At the DD-r2SCANH level, CH3F2NOS in P-1 shows a calculated bandgap of 9.7 eV. According to HSE06, dolomite-type MgCdC2O6 in R-3 (-1.5% uniaxial strain along [11-20]) has a calculated bandgap of 5.7 eV. At the rMGGAC level, GeC$_{2}$O$_{4}$ in #15 shows a calculated bandgap of 3.1 eV. At the r2SCAN level, ordered Hf$_{0.5}$Ti$_{1.5}$N in #99 (+0.75% [001] uniaxial strain) shows a calculated bandgap of 0.0 eV. As measured, unstrained NaInO2 (rhombohedral delafossite, R-3m) has a band gap of 3.9 eV (powder, diffuse reflectance spectroscopy). At the r2SCAN0 level, NaInO2 in R-3m (-2.4% uniaxial strain along [1-100], other dimensions held) shows a calculated bandgap of 4.8 eV. At the SCAN+rVV10 level, Nb6PdGa in P-3 shows a calculated bandgap of 0.0 eV. When Zr3Au (Pm-3n) is measured, the band gap is 0 eV (a metal, no gap). At the HSE12s level, A15 Zr3Au in Pm-3n shows a calculated bandgap of 0.0 eV. At the HSE06 level, ordered PbSi$_{0.25}$Ge$_{0.75}$ in #160 shows a calculated bandgap of 0.0 eV. At the HSE06 level, CTe$_{2}$ in #205 shows a calculated bandgap of 0.0 eV. According to BLYP, ScNaAs$_{2}$O$_{7}$ in #5 (biaxial ε$_{∥}$ = -1%, (001) plane) has a calculated bandgap of 2.9 eV. According to HSE06, Al$_{2}$GaIn$_{3}$PN$_{5}$ in #8 has a calculated bandgap of 0.0 eV. At the LDA level, Hf2TaSi2Ge in Cmmm shows a calculated bandgap of 0.0 eV. At the HSE06 level, Mg2TaN3 in C2/c (-1.5% uniaxial strain along [010]) shows a calculated bandgap of 2.7 eV. At the HSE06 level, PbGe2F6 in C2/m shows a calculated bandgap of 4.3 eV. Experiment gives PuB2C (R-3m) a band gap of 0 eV (a metal, no gap). According to PBEsol, PuB$_{2}$C in #166 has a calculated bandgap of 0.0 eV. At the r2SCAN0 level, orthorhombic Ta$_{3}$N$_{5}$ (biaxial ε$_{∥}$ = +1%, (100) plane) shows a calculated bandgap of 3.2 eV. At the PBEsol+DMFT level, NiTi$_{3}$Te$_{6}$ in #148 shows a calculated bandgap of 0.0 eV. According to PBEsol+SOC, Ni$_{2}$PdTa in #123 (at the lattice parameters of TaFeNi$_{2}$) has a calculated bandgap of 0.0 eV. According to PBEsol, Mo$_{4}$Cr$_{2}$Ta$_{3}$ in #164 (+0.75% [1-100] uniaxial strain) has a calculated bandgap of 0.0 eV. According to r2SCAN, ordered Na$_{2}$Al$_{0.5}$Ga$_{0.5}$F$_{5}$ in #12 has a calculated bandgap of 6.7 eV. According to PBEsol, Fe$_{3}$Mn in #166 (+2.4% strain along the [0001] axis, no transverse cell relaxation) has a calculated bandgap of 0.0 eV. According to r2SCAN, SrLi₂SiTe₄ in I222, orthorhombic has a calculated bandgap of 1.0 eV. At the PBEsol+DMFT level, Zn$_{7}$Ru in #225 (-2% [001] uniaxial strain) shows a calculated bandgap of 0.0 eV. At the PBEsol level, V$_{2}$TaHfO$_{6}$ in #146 (P = 10 GPa) shows a calculated bandgap of 0.0 eV.